Calculated properties

MS2 gives InGa5N6 [R3, #146] a computed widest gap near the Fermi level of 1.478 eV and a computed gap between filled and empty levels of 1.478 eV.

PBE+D3(BJ) gives a 2D sheet of ordered In0.5Ga0.5Se a computed widest gap near the Fermi level of 1.708 eV and a computed gap between filled and empty levels of 1.708 eV.

HSE06@PBE gives NaCl-type BaSe a computed widest gap near the Fermi level of 2.713 eV and a computed gap between filled and empty levels of 2.713 eV. Measurements on it find a band gap of 3.42 eV (NaCl type, single crystal, 2 K, indirect, X conduction band to Gamma valence band).

DFT (PBE) gives a tantalum-on-niobium substitution (Ta_Nb) in K2NbBiO6 [Fm-3m, #225] (1 in 4) a computed widest gap near the Fermi level of 0.897 eV and a computed gap between filled and empty levels of 0.105 eV.

DFT (PBEsol) predicts that a phosphorus-on-carbon substitution (P_C) (next to 4 Si) in ordered Sn0.2Si0.8C [I-4, #82] (1 in 20) has a computed widest gap near the Fermi level of 1.360 eV and a computed gap between filled and empty levels of 0.000 eV.

HSE06@PBE gives N substituting for O (4-fold site) in InAl3O6 [R3] (8.33% N) a computed widest gap near the Fermi level of 2.151 eV, a computed gap between filled and empty levels of 1.806 eV, a net spin moment of the cell of 1 μB and a largest spin moment on one atom of 0.264 μB.

DFT (PBEsol) gives a carbon-on-nitrogen substitution (C_N) in AlN (6.25% C) a computed widest gap near the Fermi level of 3.398 eV and a computed gap between filled and empty levels of 0.298 eV. Experimentally, undoped AlN (2H, P63mc) has a band gap of 6.2 eV (direct).

DFT (PBE) predicts that Zr substituting for Nb in Li2TaNbO6 [R3] (1 in 4) has a computed widest gap near the Fermi level of 4.029 eV and a computed gap between filled and empty levels of 0.000 eV.

PBE0 gives a neutral Ca vacancy in Ca2Pt3O8 [R-3m] (26-atom cell) a computed widest gap near the Fermi level of 1.688 eV, a computed gap between filled and empty levels of 1.501 eV and a largest spin moment on one atom of 0.151 μB.

HSE06@PBE predicts that a neutral S-on-Se antisite (site 1 of 3) in Zn6S2Se3Te [P3m1] (36-atom cell) has a computed widest gap near the Fermi level of 1.135 eV and a computed gap between filled and empty levels of 1.135 eV.

HSE06 hybrid DFT predicts that a neutral tin-on-silicon antisite (Sn_Si) (site 2 of 4) in ordered Sn0.125Si0.875 [P-4m2, #115] (32-atom cell) has a computed widest gap near the Fermi level of 0.567 eV and a computed gap between filled and empty levels of 0.567 eV.

HSE06 hybrid DFT gives a neutral oxygen interstitial (O_i) in LiCr3O8 [Pnnm, #58] (48-atom cell) (remark: not the ground state) a computed widest gap near the Fermi level of 2.734 eV, a computed gap between filled and empty levels of 2.734 eV, a net spin moment of the cell of 12 μB and a largest spin moment on one atom of 2.397 μB.

r2SCAN meta-GGA gives a carbon-on-nitrogen substitution (C_N) (site 2 of 2) in ScAl5N6 [C2/m, #12] (1 in 18) (remark: doubtful: the moment doesn't fit the electron count, so bands are partly filled on this k-mesh) a computed widest gap near the Fermi level of 2.525 eV and a computed gap between filled and empty levels of 0.000 eV.

HSE03 predicts that a neutral indium-on-gallium antisite (In_Ga) in ScInGaAlO6 [R3, #146] (40-atom cell) has a computed widest gap near the Fermi level of 4.463 eV and a computed gap between filled and empty levels of 4.463 eV.

HSE06 hybrid DFT predicts that a neutral interstitial oxygen atom (O_i) in trigonal Te [P3_121, #152] (27-atom cell) has a computed widest gap near the Fermi level of 0.324 eV and a computed gap between filled and empty levels of 0.324 eV. Measurements on undoped Te (P3121) find a band gap of 0.33 eV (0 K).

r2SCAN meta-GGA gives a palladium-on-copper substitution (Pd_Cu) (6-fold site) in Ba2NaAgCu2O4 [P-1, #2] (1 in 6) a computed widest gap near the Fermi level of 1.469 eV and a computed gap between filled and empty levels of 0.362 eV.

DFT (PBE) gives Cd substituting for Zn in ZnSb2O4 [P42/mbc] (1 in 4) a computed widest gap near the Fermi level of 2.690 eV and a computed gap between filled and empty levels of 2.690 eV.

HSE06 hybrid DFT gives ordered Ge0.5Si2.5N4 [Pm, #6] a computed widest gap near the Fermi level of 5.500 eV and a computed gap between filled and empty levels of 5.500 eV.

PBE0 gives BAlSbAs [P1, #1] a computed widest gap near the Fermi level of 1.260 eV and a computed gap between filled and empty levels of 1.260 eV.

PBE+D3(BJ) gives a neutral tellurium-on-selenium antisite (Te_Se) (6-fold site) in a sheet of Sb4SSe2Te3 (20-atom cell) a computed widest gap near the Fermi level of 0.815 eV and a computed gap between filled and empty levels of 0.815 eV.

r2SCAN+rVV10 predicts that a manganese-on-iron substitution (Mn_Fe) in FeAlO3 [R32, #155] (1 in 8) has a computed widest gap near the Fermi level of 1.021 eV and a computed gap between filled and empty levels of 0.440 eV.

DFT (PBE) predicts that Si substituting for B (next to 6 B) in B6As [R-3m] (1 in 24) has a computed widest gap near the Fermi level of 2.031 eV and a computed gap between filled and empty levels of 0.000 eV. As measured, undoped B6As (R-3m) has a band gap of 3.47 eV (0 K, photoluminescence at 8-294 K).

DFT (PBEsol) predicts that a silicon-on-nitrogen substitution (Si_N) (site 2 of 2) in BN [P-6m2, #187] (1 in 18) has a computed widest gap near the Fermi level of 2.196 eV and a computed gap between filled and empty levels of 0.495 eV. When undoped BN (P-6m2) is measured, the optical gap is 6.04 eV (deep-UV cryogenic micro-photoluminescence of the exciton).

HSE06 hybrid DFT predicts that α-LiH2N [I-4] has a computed widest gap near the Fermi level of 4.913 eV and a computed gap between filled and empty levels of 4.913 eV.

HSEsol gives a neutral N-on-P antisite in LiPN2 [I-42d] (32-atom cell) a computed widest gap near the Fermi level of 5.035 eV and a computed gap between filled and empty levels of 5.035 eV.

WC gives an indium-on-tin substitution (In_Sn) in pyrite-type SnO2 [Pa-3, #205] (1 in 8) a computed widest gap near the Fermi level of 0.661 eV and a computed gap between filled and empty levels of 0.000 eV. In the lab, undoped SnO2 (phase not stated) shows a band gap of 3.6 eV (macroscopic bulk).

PBE0 gives a neutral nitrogen vacancy (V_N) in willemite-II Si3N4 [I-43d, #220] (28-atom cell) a computed widest gap near the Fermi level of 2.448 eV, a computed gap between filled and empty levels of 0.000 eV, a net spin moment of the cell of 1 μB and a largest spin moment on one atom of 0.096 μB. In the lab, undoped Si3N4 (amorphous) shows a band gap of 5.0 eV (approximate value).

PBE+D3(BJ) gives Cd3S2Se [I-4m2, #119] a computed widest gap near the Fermi level of 0.848 eV and a computed gap between filled and empty levels of 0.848 eV.

DFT (PBE) gives a neutral tantalum vacancy (V_Ta) in M-type LuTaO4 [C2/c, #15] (24-atom cell) a computed widest gap near the Fermi level of 3.309 eV and a computed gap between filled and empty levels of 0.050 eV.

DFT (PBE) gives Sr substituting for Y in YBiAl2O6 [R32] (1 in 4) a computed widest gap near the Fermi level of 2.608 eV and a computed gap between filled and empty levels of 0.000 eV.

r2SCAN0 gives antifluorite Mg2Ge [Fm-3m, #225] a computed widest gap near the Fermi level of 1.359 eV and a computed gap between filled and empty levels of 1.359 eV. Experimentally, it has a band gap of 0.55 eV (cubic).

HSE06@PBE gives a neutral selenium vacancy (V_Se) in a sheet of Al4TeSeS2 (32-atom cell) a computed widest gap near the Fermi level of 1.864 eV and a computed gap between filled and empty levels of 1.864 eV.